Ag2MgGeTe4 [I-4] was studied in r2SCAN+rVV10, where its volume equals 31 Å^3/atom.

Within r2SCAN+U, HfW6O14 [P3] is found to have a volume of 11 Å^3/atom.

Within r2SCAN+rVV10, TlNbI3Br2Cl [P1] is found to have a volume of 36 Å^3/atom.

Experimentally, Gd2O3 (Ia-3) has a volume of 15.80 Å³/atom (293 K, diffraction). Within r²SCAN, Gd2O3 [P-1] is found to have a volume of 14 Å^3/atom.

Within r²SCAN, K3BaSi8 [P6/mmm] is found to have a volume of 25 Å^3/atom.

Co3Mn7O11 [P1] was studied in r2SCAN+U, where its volume equals 11 Å^3/atom.

Within r²SCAN, Ca3LaV4O12 [Im-3] is found to have a volume of 11 Å^3/atom.

CdGa2GeSb4 [I-4] was studied in r2SCAN+rVV10, where its volume equals 30 Å^3/atom.